* gallium bismide (I4/m, No. 87), external pressure of 4 GPa: PET-OMat-S (machine-learned potential) volume 25 Å³ per atom
* Cd5HgS3Se2Te (Cm, No. 8), (001)-plane biaxial strain: -1.6%: SevenNet-0 (machine-learned potential) volume 29 Å³ per atom
* elemental sulfur (P21/c, No. 14): rev-vdW-DF2 volume 24 Å³ per atom [lab value: volume 24.30 Å³/atom (diffraction)]
* LaAlSe2 (Cm), at 1.5 GPa: SCAN+rVV10 volume 24 Å³ per atom